Simulation summary

SiC (space group No. 156) by GFN1-xTB (tight binding) → volume 11.3 Å³/atom; vs experimental value: SiC (R3m): volume 10.36 Å³/atom (diffraction)
YZnPO (space group No. 129) by AM05 → volume 15.9 Å³/atom
ordered Ga0.4Al0.6As0.4Sb0.6 (space group No. 160), under 1.5 GPa by PET-OMAD-S+D3(BJ) (machine-learned potential) → volume 24.9 Å³/atom
VBiO5 (space group No. 15), under biaxial strain of -0.75% in the (001) plane by DFT (r2SCAN) → volume 15.5 Å³/atom